Simulation summary

## VSn2S6, nanosheet, +2% in-plane biaxial strain
PBE results
net spin moment: 0.11 Bohr magnetons per atom

## trigonal CaPb2AsBi (P3m1)
SCAN results
DOS within ~0.2 eV of E_F: 0.316 states/eV per atom

## tetragonal HfSi4C5 (I-4)
SevenNet-l3i5 (machine-learned potential) results
remark: without LO-TO splitting
highest phonon wavenumber at q = 0 (without LO–TO splitting): 764 1/cm

## trigonal KAgBr2 (P-3m1), under biaxial strain of +1.5% in the (0001) plane
PBE results
theoretical smallest direct gap: 2.360 eV

## monoclinic ZrGeO4 (P21/c)
MACE-MPA-0+D3(BJ) (machine-learned potential) results
volume per atom: 11.2 Å3/atom
experiment: ZrGeO4 (I41/a): volume = 10.41 Å³/atom (diffraction)

## cubic TlPbI3 (Pm-3m)
PBEsol results
bulk modulus B: 18 GPa

## monoclinic GeSi2N4 (P21/m), pressure: 5 GPa
PBEsol results
longest center-to-vertex distance in the N coordination polyhedron: 1.838 Å
dilatation ΔV/V: -2.122 %

## tetragonal TiCo2PdSi8 (P4/mmm)
PBE results
density ρ: 4.723 g/cm^3
nearest-neighbor distance averaged over all atoms: 2.355 Å
lattice parameter along the a axis: 3.661 Å
c lattice constant: 13.04 Å
average distance from the Ti site to its 8 nearest neighbors: 2.659 Å

## 33R-SiC (R3m), uniaxial strain ∥ [0001]: -0.8%
Tersoff (force field) results
volume per atom: 10.0 Å3/atom
experiment: unstrained SiC (P3m1): volume = 10.34 Å³/atom (diffraction)

## orthorhombic Fe2CoPtNi4 (Pmm2), uniaxial strain ∥ [010]: +1.5%
PBEsol results
volume per atom: 11.3 Å3/atom

## Cr2OSe (R-3m)
PBEsol results
remark: not the ground state
density ρ: 6.141 g/cm^3
nearest-neighbor distance averaged over all atoms: 2.318 Å
lattice parameter along the a axis: 3.338 Å
c lattice constant: 16.73 Å
average distance from the Cr site to its 3 nearest neighbors: 2.251 Å

## orthorhombic Al2AsSb (C222)
PBE results
volume per atom: 26.8 Å3/atom

## TaWSe4, nanosheet, uniaxial Δa/a_0 = +2.4%, with a the shortest lattice vector
PBE results
in-plane lateral strain: -0.619 %

## rhombohedral In4PAsSb2 (R3m)
r2SCAN results
remark: doubtful: it includes the strain energy of another functional's geometry
ΔH_f: -0.27 eV per atom

## InTe, nanosheet
r2SCAN results
electron affinity: 3.73 eV

## anti-NiAs-type NbN
PBE results
DOS within ~0.2 eV of E_F: 0.204 states/eV per atom
mean Fermi speed: 4.527 10⁵ m/s
intraband plasma frequency ω_p (isotropic average): 3.294 eV
Drude plasma frequency for light polarized in the basal plane: 3.072 eV
Drude plasma energy ħω_p along the c axis: 3.698 eV
⟨ρλ⟩ (orientational average): 21.96 10⁻¹⁶ Ω m²
experiment: NbN (Fm-3m): plasma energy = 10.6 eV (film, ellipsometry), plasma energy = 9.15 eV (film, Drude-Lorentz fit to a published dielectric function)

## Pb2SnTiO6 (P4mm)
PBEsol results
volume per atom: 13.2 Å3/atom

## Fe3CoNi8 (Pmmm)
r2SCAN results
DOS within ~0.4 eV of E_F: 0.522 states/eV per atom
spin polarization near the Fermi level: -46.39 %
maximum spin magnetic moment on a single atom: 3.180 μ_B

## trigonal SnSi5 (P3m1)
MS2 results
volume per atom: 22.2 Å3/atom

## In3GaSe3S, nanosheet, +2.4% in-plane biaxial strain
PBE results
total energy per atom referenced to zero strain: 7.294 meV per atom
average in-plane stress (tensile positive): 1.533 N/m

## orthorhombic HfTa2NbC4 (Cmmm)
r2SCAN+rVV10 results
DOS within ~0.2 eV of E_F: 0.295 states/eV per atom

## PbTi2ZrO6 (R32)
r2SCAN results
DOS within ~0.2 eV of E_F: 0.338 states/eV per atom
spin polarization near the Fermi level: 97.62 %
maximum spin magnetic moment on a single atom: 0.801 μ_B

## monoclinic SnSi4Ge5 (Cm), uniaxial strain ∥ [001]: +1.6%
PBEsol results
remark: doubtful: the gap is so narrow that the bands may be inverted
reciprocal of the direction-averaged inverse hole effective mass: 0.105 m0

## monoclinic Hf5SnN6 (C2/m)
PW91+SOC results
DOS within ~0.4 eV of E_F: 0.291 states/eV per atom